Calculated properties

As measured, unstrained BeO (wurtzite, P63mc) has a band gap of 10.59 eV. At the GW (G0W0@LDA) level, wurtzite BeO [P63mc] (-1.6% uniaxial strain along [0001]) shows a calculated minimum vertical band gap of 10.75 eV. At the GGA-PBE level, Pb<sub>2</sub>ZrTiO<sub>6</sub> [P4/mmm] shows a hole effective mass m<sub>h</sub>* harmonically averaged over directions of 0.465 m_e. At the PBE+U level, CuNi<sub>2</sub>P<sub>2</sub>O<sub>8</sub> [P2<sub>1</sub>/c] shows a magnetic moment of 0.23 μB/atom. According to r2SCAN meta-GGA, Hf<sub>3</sub>Ti<sub>3</sub>N<sub>4</sub>O<sub>6</sub> [Cm] (biaxially strained by +2.4% in the (001) plane) (remark: doubtful) has a strain energy of 18.07 meV per atom. At the DFT-LDA level, Tl<sub>3</sub>Mg [P6<sub>3</sub>/mmc] shows a mean atomic volume of 25.2 Å³ per atom. According to GGA-PBEsol, half-Heusler MgNiBi [F-43m] (at 2 GPa) has a mean atomic volume of 19.1 Å³ per atom. According to r2SCAN meta-GGA, TaWCo<sub>6</sub> [P-6m2] has a density of states within about 0.2 eV of the Fermi energy of 0.908 states/eV per atom. As measured, Cu4O3 (I41/amd) has a = 5.837, c = 9.932 Å (paramelaconite) and a density of 6.04 g/cm³ (paramelaconite, tetragonal). At the GGA-PBE level, Cu<sub>4</sub>O<sub>3</sub> [I4<sub>1</sub>/amd] shows a lattice constant a of 5.942 Å, a cell length c of 9.856 Å, a density of 5.768 g/cm3, an average nearest-neighbour interatomic distance of 1.884 Å, a min. Cu–1NN distance of 1.849 Å and a longest center-to-vertex distance in the Cu coordination polyhedron of 2.016 Å. At the rev-vdW-DF2 level, Ga2AsBr [R3m] (+0.5% biaxial strain in the (0001) plane) shows a mean atomic volume of 28.4 Å³ per atom. According to rVV10, Al2AsSb [R3m] has a mean atomic volume of 27.3 Å³ per atom. At the r2SCAN meta-GGA level, Ni<sub>2</sub>Cu<sub>3</sub> [R-3m] (remark: doubtful) shows a maximum local spin moment of 0.367 Bohr magnetons. When unstrained PbBiO2Cl (Cmcm) is measured, the volume is 19.49 Å³/atom (diffraction). At the GGA-PBE level, perite (PbBiO<sub>2</sub>Cl) (biaxially strained by -1% in the (100) plane) shows a mean atomic volume of 20.6 Å³ per atom. According to GGA-PBEsol, HfSi [Cmmm] (at the lattice parameters of TiSi) has an average nearest-neighbour interatomic distance of 2.624 Å and an average of the 12 shortest interatomic distances from the Hf site of 2.722 Å. At the GGA-PBE level, AuAlTe<sub>2</sub> [I4/mcm] shows a mean atomic volume of 26.5 Å³ per atom. According to GGA-PBEsol, Ta6O [C2/m] (-1% biaxial strain in the (001) plane) has a mean atomic volume of 15.8 Å³ per atom. At the LAK level, HfSi<sub>4</sub>CGe<sub>4</sub> [R3m] (remark: doubtful: it includes the strain energy of another functional's geometry) shows a heat of formation of 0.45 eV atom⁻¹. According to GGA-PBE, CuAl<sub>5</sub> [R-3c] (remark: doubtful) has a density of states within about 0.4 eV of the Fermi energy of 0.438 states/eV per atom. According to GGA-PBEsol, ThRu<sub>3</sub>Si<sub>2</sub> [P6/mmm] (biaxially strained by +2% in the (11-20) plane) has a density of states within about 0.2 eV of the Fermi energy of 0.723 states/eV per atom and an average of the two in-plane principal stresses (tension taken as positive) of 6.779 GPa. As measured, GaN (P63mc) has a volume of 11.52 Å³/atom (diffraction). According to r²SCAN+rVV10, hexagonal GaN has a mean atomic volume of 11.4 Å³ per atom. In the lab, HfO2 (P21/c) shows a highest zone-centre phonon of 773 cm⁻¹ (Raman scattering). At the MACE-MPA-0 (machine-learned potential) level, anatase HfO<sub>2</sub> (remark: without LO-TO splitting) shows an ω<sub>max</sub>(Γ) of 568 cm⁻¹. According to GGA-PBEsol, Hf<sub>2</sub>Zr<sub>4</sub>CS<sub>5</sub> [P3m1] has a heat of formation of -1.41 eV atom⁻¹. According to PET-OMAD-S (machine-learned potential), InGa<sub>2</sub>Al<sub>2</sub>As<sub>5</sub> [Cm] has a mean atomic volume of 23.8 Å³ per atom. According to GGA-PBEsol, HfNbIr<sub>2</sub>O<sub>8</sub> [C2/m] (+2% axial strain along [001] at fixed cross-section) has a density of states within about 0.4 eV of the Fermi energy of 0.322 states/eV per atom, a strain energy of 4.130 meV per atom and a σ (uniaxial, tension positive) of 5.760 GPa. According to DFT-LDA, Sn₂AsBr [Amm2] (-3% uniaxial strain along [100]) has a mean atomic volume of 25.7 Å³ per atom. According to DFT-LDA, Hg<sub>3</sub>SeTe<sub>2</sub> [P3m1] (at the lattice parameters of Cd<sub>3</sub>SeTe<sub>2</sub>) has an average nearest-neighbour interatomic distance of 2.684 Å and an average of the 4 shortest interatomic distances from the Hg site of 2.712 Å. At the PBE+D3(BJ) level, a 2D sheet of GaP (at the lattice parameters of GaAs) shows a calculated energy band gap of 0.00 eV. At the r2SCAN meta-GGA level, KMgSb [P4/nmm] shows a compression modulus of 25 GPa. According to GGA-PBEsol, Ca<sub>3</sub>ZnSe<sub>4</sub> [Pm-3m] has a heat of formation of -1.55 eV atom⁻¹. Experiment gives BP (F-43m) a smallest direct gap of 4.25 eV (film, photo- and electroreflectance). According to GW (G0W0@PBE), zinc-blende BP (+1.5% [111] uniaxial strain) has a calculated minimum vertical band gap of 4.047 eV. At the r2SCAN meta-GGA level, a 2D sheet of WMoSe<sub>4</sub> (isotropic in-plane strain of -1.6%) shows an IP of 5.36 eV. Measurements on unstrained LaAlO3 (perovskite, R-3c) find a band gap of 5.6 eV. According to r²SCANh, LaAlO3 [P3m1] (on the lattice of GdAlO3) has a calculated minimum vertical band gap of 4.663 eV. According to PET-OMAD-S (machine-learned potential), SnSi4Ge5 [Imm2] (remark: without LO-TO splitting) has an ω<sub>max</sub>(Γ) of 392 cm⁻¹.